Computed values

La$_2$Pd$_6$BAs [R-3m] by r2SCAN meta-GGA → formation energy from the elements -0.80 eV atom⁻¹
beta-SrSi$_2$ by r2SCAN meta-GGA → formation energy from the elements -0.41 eV atom⁻¹; vs measured: formation enthalpy = -120.9 kJ/mol, or -0.4177 eV/atom (298 K, Knudsen effusion mass spectrometry and weight loss)